Calculated properties

formula  symmetry  functional  remark  result  measured
Rh2VSn  I4/mmm  r2SCAN meta-GGA  -  spin moment of V 1.69 μB  -
rock-salt RbF  Fm-3m  r²SCANh  without LO-TO splitting  highest zone-center phonon frequency 159 cm⁻¹  highest zone-centre phonon 156 cm⁻¹ (far-infrared reflection)
cubic pyrochlore silver antimonate  -  r2SCAN meta-GGA  -  formation energy -1.15 eV per atom  -
cesium bismuth bromide (Cs3Bi2Br9)  P-3m1, No. 164  vdW-DF2  -  volume 41.8 Å³ per atom  volume 38.79 Å³/atom (diffraction)
spinel LiTi2O4  -  DFT (PBE)  -  lattice constant a 8.443 Å  a = 8.403 Å (normal spinel, powder x-ray diffraction)
Cl1 Mo1 Na3 O4  P4/nmm, No. 129  r2SCAN meta-GGA  -  lattice constant a 7.440 Å; lattice constant c 5.291 Å  a = 7.494, c = 5.341 Å (296 K, diffraction)
bismuth zinc oxyborate (Bi2ZnB2O7)  Pba2, No. 32  HSE06 hybrid DFT  -  elastic constant C33 176 GPa; elastic constant C44 56.8 GPa; elastic constant C66 49.5 GPa  -
BN  F-43m  PBE+D3  -  formation energy -1.28 eV per atom  formation enthalpy -266.8 kJ/mol (cubic (c-BN), 298 K, fluorine combustion calorimetry)
β-MnS  F-43m  HSE06+D3  -  lattice constant a 5.527 Å  a = 5.611 Å (zincblende)
O6 Rb1 Sc1 Se2  P6_3mc, No. 186  DFT (PBEsol)  -  volume 16.6 Å³ per atom  volume 16.57 Å³/atom (298 K, diffraction)
CaWO4  I41/a  vdW-DF3-opt2  -  calculated band gap 4.02 eV  -
Pb4Ga4GeS12  P-421c  DFT (PBE)  -  formation energy -0.60 eV per atom  -